First-principles data

r2SCAN gives CaMg3O4 (space group P63/mmc) a density ρ of 3.56 g/cm^3, an energy above the lowest-energy combination of other phases of 88 meV atom⁻¹ and an E_coh of 5.27 eV atom⁻¹.

r2SCAN gives BaWS₄ (space group Pnna, orthorhombic) a density ρ of 4.21 g/cm^3, an energy above the lowest-energy combination of other phases of 25 meV atom⁻¹ and an E_coh of 4.91 eV atom⁻¹.

r²SCAN+U gives NiSeO3 (space group Pnma) a bulk modulus B0 of 115 GPa.

r2SCAN predicts that Zr₅Cd₂B₈ (space group P3̄m1, trigonal) has a magnetization M of 0.00 μB/atom.

r²SCAN+rVV10 gives Sc₅Ti₃N₈ (space group R3̄m, rhombohedral) a cell volume per atom of 10.5 A^3/atom.

In experiments on LiFeO2 (alloy, Fm-3m), the formation enthalpy is -1.945 eV/atom (solution calorimetry). r2SCAN gives LiFeO2 (space group C2/m) a ΔHf of -1.85 eV atom⁻¹.

When In2O3 (R-3c) is measured, the optical gap is 3.7 eV (corundum (α)). When In2O3 (Ia-3) is measured, the band gap is 2.7 eV. HSE06 predicts that corundum-type indium sesquioxide (space group R3̄c, rhombohedral) has a calculated direct band gap of 2.74 eV and a calculated E_gap with SO coupling of 2.74 eV.

r2SCAN gives Ca₂AgAsSe (space group P6̄m2, hexagonal) a ΔHf of -1.38 eV atom⁻¹.

r2SCAN predicts that KMoO₃(OH) (space group P4₃, tetragonal) has a magnetization M of 0.00 μB/atom.

r2SCAN gives Cu16Zn8Ge7TeS32 (space group P-4) a density ρ of 4.42 g/cm^3, an energy above the lowest-energy combination of other phases of 35 meV atom⁻¹ and an E_coh of 3.62 eV atom⁻¹.

r2SCAN gives the VCr₂(102) surface (space group I4/mmm, tetragonal) a WF of 4.17 eV.

DD-RSH-CAM with spin-orbit coupling gives Ti2OsIr2Ge2 (space group F-43m) a calculated DD-RSH-CAM direct–fundamental gap difference Eg,dir − Eg of 0.00 eV.

r²SCAN+rVV10 predicts that the FrCu₇(001) surface (space group C2/m, monoclinic) has a WF of 2.08 eV.

r2SCAN gives interstitial O in Ba2ZnO3 (space group Imm2) (remark: may include the filling of a band) a binding energy (BE) of one additional O atom of 0.99 eV.

Experiment gives GaAsO4 (P3121) a volume of 13.63 Å³/atom (293 K, diffraction). r²SCAN+rVV10 predicts that gallium orthoarsenate (space group C222₁, orthorhombic) has a cell volume per atom of 14.0 A^3/atom.

r2SCAN gives CsScS₂ (space group P3₁21, trigonal) a bulk modulus B0 of 29 GPa.